Q: What does r2SCAN+rVV10 give for PaCsSe3 (space group P63/mmc, No. 194)?
A: The magnetic moment is 0.0 μB/atom.

Q: What does r2SCAN+rVV10 give for IrBa2O5 (space group P4/mmm, No. 123)?
A: The largest atomic moment is 1.00 μB, the magnetisation is 0.00 T and the lead of parallel spins over the best other order is -69.1 meV per magnetic atom.

Q: What does r2SCAN give for MnNiNa2O4 (space group Imma, No. 74)?
A: The magnetic moment is 0.1 μB/atom.

Q: What does r2SCAN give for Tl3Pd2IrY3 (space group P-62m, No. 189)?
A: The volume is 22 Å³/atom.

Task: estimate the PBE result for Fe2BaO4 (space group I-4, No. 82).
Answer: volume 17 Å³/atom
Experiment gives Fe2BaO4 (Cmc21) a volume of 15.40 Å³/atom (diffraction).

Q: What does r2SCAN+U give for VCr2O7 (space group P1, No. 1)?
A: The density is 3.42 g/cm³ and the energy above competing phases is 27 meV/atom.

Q: What does r2SCAN+U give for V2Co2O7 (space group C2/c, No. 15)?
A: The calculated band gap is 2.3 eV.

Task: estimate the PBE result for Np3SrAs3 (space group R3c, No. 161).
Answer: formation energy -0.6 eV/atom

Q: What does HSE06 give for montebrasite (LiAlPO5H)?
A: The calculated band gap is 8.0 eV.

Task: estimate the PBE result for Rh3Te4 (space group Fd-3m, No. 227).
Answer: magnetic moment 0.0 μB/atom

Q: What does PET-MAD, harmonic (on a structure that the potential relaxed and DFT didn't) give for Cs2BaO4 (space group Fddd, No. 70)?
A: The lowest optical phonon at Γ (negative if imaginary) by a learned potential is -18 cm⁻¹, the highest phonon at Γ without the LO shift by a learned potential is 846 cm⁻¹, the lowest phonon among the waves that double the cell (negative if imaginary) by a learned potential is -11 cm⁻¹, the most imaginary phonon (negative, or 0 if there is none) by a learned potential is -18 cm⁻¹ and the top of the phonon spectrum by a learned potential is 850 cm⁻¹.

Q: What does r2SCAN+rVV10 give for Ni2Cs3I7 (space group Pmm2, No. 25)?
A: The largest atomic moment is 1.43 μB, the magnetisation is 0.00 T and the lead of parallel spins over the best other order is -10 meV per magnetic atom.

Q: What does r2SCAN give for LuBiO2Cl2 (space group P4mm)?
A: The calculated band gap is 3.4 eV.

Q: What does r2SCAN+rVV10 give for NiRb2C2 (space group P-3m1, No. 164)?
A: The bulk modulus is 38 GPa.

Q: What does r2SCAN+U give for FeNi2Cl6 (space group P42/mnm, No. 136)?
A: The largest altermagnetic splitting is 0.36 eV, the mean altermagnetic splitting is 0.060 eV and the lead of the best altermagnetic order over the best other is 17.7 meV per magnetic atom.

Task: estimate the r2SCAN result for LaLiGeO4 (space group I-4, No. 82).
Answer: formation energy -2.7 eV/atom